Calculated properties

Ti₂AuC MAX phase was studied in PBEsol with the coupling to phonons, where its Sommerfeld constant γ equals 14.04 mJ/(mol K²).
Within r2SCAN+rVV10, PbI₂ (lead(II) iodide) (No. 137) is found to have a mean atomic volume of 41.4 Å3/atom. Measurements on PbI2 (R-3m) find a volume of 41.84 Å³/atom (diffraction).